HSE06 hybrid DFT run on SnSi11 in Pmm2, constrained to the GeSi11 lattice (remark: doubtful: the step to a band edge, which was taken from another method's bands, may not hold here) finished: calculated band gap = 0.71 eV
SCAN run on La3YO6 in R-3, (0001)-plane biaxial strain: -2% finished: calculated band gap = 4.20 eV
GGA-PBEsol run on BaSrZr2S6 in P-6m2, constrained to the BaSrTi2S6 lattice finished: calculated band gap = 0.00 eV
DFT-LDA run on WMoSe2Te2 in P3m1, (0001)-plane biaxial strain: +2% finished: calculated band gap = 0.41 eV
revPBE+D3(BJ) run on AlBNP in P-6m2, (0001)-plane biaxial strain: +2% finished: calculated band gap = 0.15 eV
GLLB-SC run on CdMg3S3Te in P3m1, +2% biaxial strain in the (0001) plane finished: calculated band gap = 2.32 eV
HSE06+D3(BJ) run on InGa3Al2P6 in P3m1 finished: calculated band gap = 1.80 eV
GGA-PBE run on CoCu in R-3m, at 12 GPa finished: calculated band gap = 0.00 eV
DFT-LDA run on ordered Mg0.4Cd0.6O in Imm2, constrained to the Mg2Cu3O5 lattice finished: calculated band gap = 0.54 eV
GGA-PBEsol run on MgSe2O5 (magnesium diselenite) in C2/c, +2.4% uniaxial deformation along [001], cell otherwise fixed finished: calculated band gap = 3.28 eV
DFT-LDA run on ScGe2SbS5 in P3m1 finished: calculated band gap = 0.60 eV
HSE06 hybrid DFT run on Mg3CdO4 in Pm-3m finished: calculated band gap = 2.70 eV
GLLB-SC run on ordered Sn0.125Si0.875C in P3m1 finished: calculated band gap = 1.80 eV
HSE06 hybrid DFT run on rutile NiF2 in P42/mnm, +1.6% biaxial strain in the (001) plane finished: calculated band gap = 5.93 eV [observed: unstrained NiF2 (P42/mnm): band gap = 9.0 eV]
DFT-LDA run on SiS2-type beryllium chloride, (001)-plane biaxial strain: +1.2% finished: calculated band gap = 6.04 eV
GGA-PBEsol run on ordered Cd0.25Zn0.75 in Pmm2, +0.8% axial strain in the [010] direction (remark: doubtful: it relaxed to a cell whose proportions differ from the given one's by over 8%) finished: calculated band gap = 0.00 eV
HSEsol run on CaPb3Se2S2 in P4/mmm finished: calculated band gap = 0.44 eV
HSE06 hybrid DFT run on Ge2ZrTiO6 in P4/mmm, P = 8 GPa finished: calculated band gap = 2.41 eV
vdW-DF run on Li2H2AsCl in Pmm2 finished: calculated band gap = 0.20 eV
GW (G₀W₀@PBE) run on ordered Mg0.75Zn0.25O in Pm-3m, P = 10 GPa finished: calculated band gap = 4.89 eV
SCAN run on Cu2InAlO4 in P2/m finished: calculated band gap = 1.37 eV
HSE06 hybrid DFT run on CdCl2 in P63mc, on the lattice of CdBr2 finished: calculated band gap = 4.84 eV [observed: unstrained CdCl2 (phase not stated): band gap = 6.7 eV (35 K, approximate, onset of interband transition above exciton peak, reflectance)]
vdW-DF2 run on Sn6SiC3 in R3m finished: calculated band gap = 0.00 eV
HSE06 hybrid DFT run on ZrTiV2O8 in Cm finished: calculated band gap = 2.74 eV
HSE06 hybrid DFT run on hydrophilite (calcium chloride), (100)-plane biaxial strain: -1% finished: calculated band gap = 7.00 eV [observed: unstrained CaCl2 (Pnnm): band gap = 10.5 eV (single crystal, XPS and quantum yield)]
LAK run on TaOS in Pmn21, P = 3 GPa finished: calculated band gap = 0.00 eV
optB86b-vdW run on germanium-IV finished: calculated band gap = 0.00 eV
GGA-PBEsol run on ordered CGe0.5Si0.5 in C2/m, P = 6 GPa finished: calculated band gap = 0.00 eV
PBE0 run on ScGa2AlSe6 in R3 finished: calculated band gap = 2.22 eV
revPBE run on LiLaSn2O6 in I-42m finished: calculated band gap = 1.99 eV
GFN1-xTB (tight binding) run on MoSSe in P3m1, under biaxial strain of +1% in the (0001) plane, other dimensions fixed (remark: doubtful: it relaxed to a cell whose proportions differ from the given one's by over 8%) finished: calculated band gap = 0.06 eV [observed: MoSSe (P3m1): band gap = 1.96 eV (film, 1 layer, 13 K, scanning tunnelling spectroscopy)]
HSE06@PBE run on RbAs in P212121, at 3 GPa finished: calculated band gap = 1.42 eV